| Formula | Space group | System | Functional | Remark | Total magnetic moment per atom [μ_B/atom] | measured |
|---|---|---|---|---|---|---|
| Pd3NiCu2(110) surface | P4/mmm | 6.2 Å film | PBEsol | - | 0.3 | - |
| MnPt4Ni5(101) surface | P4/m | 9.2 Å film | EV93 | - | 0.9 | - |
| Sc2ZrCo3(110) surface | P4/mmm | 8.8 Å film | r2SCAN | - | 0.3 | - |
| Cs2NaUCl6 | Fm-3m | - | OFR2 | - | 0.3 | - |
| HfMoSn2Se8 | C2/m | - | r2SCAN+rVV10 | not the ground state | 0.2 | - |
| Ni8CuAg5 | Amm2 | - | r2SCAN | - | 0.4 | - |
| Rb2MnI6(111) surface | Fm-3m | 6.4 Å film | HISS | - | 0.3 | - |
| V3S4(110) surface | C2/m | 12.2 Å film | PBEsol | not the ground state | 0.3 | - |
| Mn2Ga2Si | - | (0001) slab, about 10 Å thick (on the ordered crystal's own axes), with Pb for the outermost Ga | vdW-DF-cx | - | 0.6 | - |
| Hf2VSnS8 | P2/m | freestanding sheet, 1 layer | vdW-DF-C09 | - | 0.1 | - |
| InCrO3(100) surface | Pnma | 10.7 Å film | HISS | not the ground state | 0.6 | - |
| Hf2VSe6 | R-3 | - | r2SCAN+D3(BJ) | - | 0.1 | - |
| Mn3Co3Si2 | R3m | - | r2SCAN | - | 1.8 | - |
| MnAl | I41/amd | - | AM05 | - | 1.3 | - |
| CoPt5Cu4 | P4/mmm | - | PBEsol | - | 0.3 | - |
| FeSi | - | (110) film, about 14 Å thick, with Mn for the outermost Fe | PBEsol | - | 0.2 | - |
| HfFe2Al | Immm | - | PBEsol | - | 0.2 | - |
| U2SbN2(11-20) surface | P-3m1 | 3.8 Å film | PBEsol | - | 0.6 | - |
| VIrCuGa | F-43m | (110) surface, 10.5 Å film | PBEsol | - | 0.2 | - |
| GeCr2VS6 | R3 | - | HSE06 | - | 0.7 | - |
| Co4Ni3 | Immm | (100) surface, 6.1 Å film | r2SCAN+rVV10 | - | 1.4 | - |
| RuCo6Zn | P4/mmm | - | r2SCAN | - | 1.5 | - |
| YNiF5 | C2/c | - | HSE06 | not the ground state | 0.3 | - |
| CuWO4(001) surface | P21/c | 7.9 Å film | PBEsol | not the ground state | 0.2 | - |
| VNi | P4/nmm | (001) surface, 10.8 Å film | MVS | - | 0.5 | - |
| Ir3Co4 | I4/mmm | - | r2SCAN+rVV10 | - | 1.3 | - |
| BaMnP | P4/nmm | (100) surface, 7.5 Å film | HSE03 | - | 0.9 | - |
| Ti4CrPd3 | P4/mmm | (110) surface, 4.1 Å film | PBEsol+SOC | - | 0.1 | - |
| UCu2Si2 | I4/mmm | - | HSE06 | - | 0.6 | saturation moment per atom = 0.31 μB (single crystal, 4.2 K, magnetisation) |
| Sr2MnO3F(100) surface | P4/nmm | 7.6 Å film | PBEsol | not the ground state | 0.6 | - |
| HfMn2Al4 | I4/mmm | - | r2SCAN | - | 0.7 | - |
| EuCo2P2 | I4/mmm | - | optPBE-vdW | - | 1.6 | - |